{"compound": "double perovskite LiLa₂RuO₆", "system": "+2% uniaxial deformation along [100]", "method": "DFT (r2SCAN)", "mean atomic volume [Å3/atom]": 12.3, "experimental value": "unstrained LiLa2RuO6 (P21/c): volume = 12.20 Å³/atom (diffraction)"}
{"compound": "C15 ZrNi₂", "method": "DFT (PBEsol)", "mean atomic volume [Å3/atom]": 13.5, "experimental value": "volume = 13.84 Å³/atom (diffraction)"}
{"compound": "InAl3B2N6", "space_group": "P3m1", "system": "at 10 GPa", "method": "DFT (r2SCAN)", "mean atomic volume [Å3/atom]": 9.3}
{"compound": "Co₁₁Si₅", "space_group": "Pm3̄m", "method": "HISS", "mean atomic volume [Å3/atom]": 10.4}
{"compound": "Ag₅Au₂", "space_group": "C2/m", "system": "biaxially strained by -1% in the (100) plane", "method": "EAM (force field)", "mean atomic volume [Å3/atom]": 16.9}
{"compound": "Fe2CoB2", "space_group": "Immm", "system": "at 15 GPa", "method": "SevenNet-0 (machine-learned potential)", "mean atomic volume [Å3/atom]": 8.2}
{"compound": "U₃Si", "space_group": "I4/mmm", "method": "DFT (r2SCAN)", "mean atomic volume [Å3/atom]": 18.9, "experimental value": "U3Si (Pm-3m): volume = 20.52 Å³/atom (diffraction)"}
{"compound": "Nb₅Pb", "space_group": "Cmmm", "method": "DFT (PBEsol)", "mean atomic volume [Å3/atom]": 18.4}
{"compound": "La₄Al₃", "space_group": "R3̄", "method": "PET-OMAD-S (machine-learned potential)", "mean atomic volume [Å3/atom]": 26.7}
{"compound": "Ni₅Sn", "space_group": "Cmmm", "system": "biaxially strained by +2% in the (001) plane", "method": "PET-OMat-S (machine-learned potential)", "mean atomic volume [Å3/atom]": 12.4}
{"compound": "NaBSe₂", "space_group": "I4̄2d", "method": "PET-OMat-S (machine-learned potential)", "mean atomic volume [Å3/atom]": 20.2}
{"compound": "Rb₄O₈ICl₃", "space_group": "Imm2", "system": "+2% uniaxial deformation along [010]", "method": "PET-OMAD-S (machine-learned potential)", "mean atomic volume [Å3/atom]": 20.5}
{"compound": "Lu₂NO", "space_group": "R3̄m", "method": "DFT (r2SCAN)", "mean atomic volume [Å3/atom]": 13.1}
{"compound": "SnGa₄S₇", "space_group": "Pc", "system": "biaxially strained by -1% in the (001) plane", "method": "DFT (r2SCAN)", "mean atomic volume [Å3/atom]": 23.0, "experimental value": "unstrained SnGa4S7 (Pc): volume = 22.91 Å³/atom (293 K, diffraction)"}
{"compound": "Bi₃S₄", "space_group": "R3̄m", "system": "biaxially strained by +0.8% in the (0001) plane", "method": "rVV10", "mean atomic volume [Å3/atom]": 27.3}
{"compound": "CrAs₂", "space_group": "P6₃/mmc", "method": "DFT (r2SCAN)", "mean atomic volume [Å3/atom]": 17.2}
{"compound": "Sc2CuAl3", "space_group": "P3m1", "method": "N12", "mean atomic volume [Å3/atom]": 17.5}
{"compound": "Ba₂LuWO₆", "space_group": "P4/mmm", "system": "+1% uniaxial deformation along [100]", "method": "DFT (r2SCAN)", "mean atomic volume [Å3/atom]": 14.7}
{"compound": "AlB2-type MnB₂", "space_group": "P6/mmm", "method": "MS-PBEl", "remark": "not the ground state", "mean atomic volume [Å3/atom]": 7.5, "experimental value": "volume = 7.92 Å³/atom (diffraction)"}
{"compound": "chalcopyrite CuGaS₂", "system": "-2% uniaxial deformation along [110]", "method": "CHGNet 0.3.0 (machine-learned potential)", "mean atomic volume [Å3/atom]": 19.0, "experimental value": "unstrained CuGaS2 (I-42d): volume = 18.72 Å³/atom (diffraction)"}
{"compound": "Sc5SnTe4", "space_group": "I4/m", "method": "PET-OMat-S (machine-learned potential)", "mean atomic volume [Å3/atom]": 25.7}
{"compound": "TiNbCo₄", "space_group": "F4̄3m", "method": "DFT (PBEsol)", "mean atomic volume [Å3/atom]": 11.9}
{"compound": "Mn₂AlIn", "space_group": "P4/mmm", "method": "DFT (PBEsol)", "mean atomic volume [Å3/atom]": 14.6}
{"compound": "LaNiGaSi", "space_group": "Cmcm", "method": "DFT (r2SCAN)", "mean atomic volume [Å3/atom]": 18.9}